Calculated properties

FePS$_{3}$ (iron phosphorus trisulfide) (C2/m), -2.4% equibiaxial strain in (001) / HSE06 hybrid DFT (remark: not the ground state) / theoretical energy gap: 2.62 eV
wurtzite InP (P63mc) / WC / theoretical energy gap: 0.59 eV; vs experiment: InP (P63mc): band gap 1.42 eV (nanostructure, 300 K, photoluminescence)